Computed values

MgCu$_{3}$ in Pm-3m, no. 221 was studied in r2SCAN, where its volume per atom equals 12.9 Å3/atom.
Within HSE06+D3, Al$_{2}$GeTe in I-42d, no. 122 is found to have a volume per atom of 25.7 Å3/atom.
Within r2SCAN+rVV10, RaHfSe3 in C2/m is found to have a volume per atom of 29.0 Å3/atom.
Measurements on BiCu2O2(PO4) (Pnma) find a volume of 11.86 Å³/atom (diffraction). BiCu$_{2}$O$_{2}$(PO$_{4}$) in Pnma, no. 62 was studied in HSE06, where its volume per atom equals 12.0 Å3/atom.
Within r2SCAN, Hf$_{3}$TiPt$_{4}$Sn$_{4}$ in P-43m, no. 215 is found to have a volume per atom of 20.9 Å3/atom.
Within r2SCAN+rVV10, PtGeTe in Pca2$_{1}$, no. 29 is found to have a volume per atom of 20.7 Å3/atom.
LaRu2B2 in Fddd was studied in revTPSS, where its volume per atom equals 14.9 Å3/atom.
Experimentally, WO2 (P21/c) has a volume of 11.09 Å³/atom (diffraction). WO$_{2}$ in Fm-3m, no. 225 was studied in HSE06, where its volume per atom equals 9.9 Å3/atom.
Within r2SCAN, Sc4Zr3NbN8 in I4/mmm is found to have a volume per atom of 11.5 Å3/atom.
Within r2SCAN+rVV10, HgP2 in I4122 is found to have a volume per atom of 22.1 Å3/atom.
Within r2SCAN+rVV10, K$_{3}$In$_{13}$As$_{10}$ in R3m, no. 160 is found to have a volume per atom of 29.1 Å3/atom.
Mg$_{3}$Se$_{4}$ in P-3m1, no. 164 was studied in r2SCAN+rVV10, where its volume per atom equals 21.9 Å3/atom.
Y$_{2}$SnTe$_{7}$ in I4/mmm, no. 139 was studied in optB86b-vdW, where its volume per atom equals 30.7 Å3/atom.
Tl$_{8}$YBi$_{7}$O$_{16}$ in P2, no. 3 was studied in r2SCAN, where its volume per atom equals 21.7 Å3/atom.
Within r2SCAN+rVV10, VTeOF7 in Cm is found to have a volume per atom of 14.8 Å3/atom.
When BaTiO3 (Pm-3m) is measured, the volume is 12.86 Å³/atom (diffraction). cubic perovskite BaTiO$_{3}$ was studied in r2SCAN, where its volume per atom equals 12.7 Å3/atom.
Measurements on WS2 (P63/mmc) find a volume of 17.68 Å³/atom (diffraction). Within r2SCAN+rVV10, 2H-WS$_{2}$ in P6$_{3}$/mmc, no. 194 is found to have a volume per atom of 18.1 Å3/atom.
Mg$_{2}$ZrH$_{6}$ in P-3m1, no. 164 (spin polarisation off) was studied in r2SCAN, where its volume per atom equals 8.9 Å3/atom.
In2GeTe3 in Immm was studied in r2SCAN+rVV10, where its volume per atom equals 28.6 Å3/atom.
Within r2SCAN+rVV10, CaY2Te3 in Immm is found to have a volume per atom of 29.7 Å3/atom.
In the lab, GeTe (Fm-3m) shows a volume of 26.81 Å³/atom (diffraction). GeTe in Cmc2$_{1}$, no. 36 was studied in r2SCAN+rVV10, where its volume per atom equals 28.4 Å3/atom.
BaLaAgO2 in Cmcm was studied in r2SCAN, where its volume per atom equals 25.6 Å3/atom.
IrS2TeY in Pnma was studied in r2SCAN, where its volume per atom equals 20.8 Å3/atom.
In the lab, MnV2O6 (C2/m) shows a volume of 11.39 Å³/atom (diffraction). columbite-type MnV$_{2}$O$_{6}$ was studied in r2SCAN, where its volume per atom equals 10.1 Å3/atom.
Ti$_{4}$AlC$_{3}$ in P6$_{3}$/mmc, no. 194 was studied in r2SCAN, where its volume per atom equals 12.1 Å3/atom.
Within r2SCAN+U, K3MoO4 in P21/c is found to have a volume per atom of 18.5 Å3/atom.
Within HSE06, SnGe$_{2}$O$_{6}$ in P-31m, no. 162 is found to have a volume per atom of 10.1 Å3/atom.
As measured, TiO2 (P42/mnm) has a volume of 10.41 Å³/atom (diffraction). Within B3LYP, TiO$_{2}$ in Pmmn, no. 59 is found to have a volume per atom of 12.9 Å3/atom.
Within r2SCAN, Ge$_{2}$SbAs$_{3}$ in Pbam, no. 55 is found to have a volume per atom of 26.5 Å3/atom.
In experiments on ZrB2 (P6/mmm), the volume is 10.18 Å³/atom (diffraction). Within r2SCAN, ZrB$_{2}$ in I4$_{1}$/amd, no. 141 is found to have a volume per atom of 10.3 Å3/atom.
Ga3MoZn in R-3m was studied in r2SCAN, where its volume per atom equals 20.1 Å3/atom.
Zr$_{6}$N$_{5}$ in R-3m, no. 166 was studied in r2SCAN, where its volume per atom equals 13.2 Å3/atom.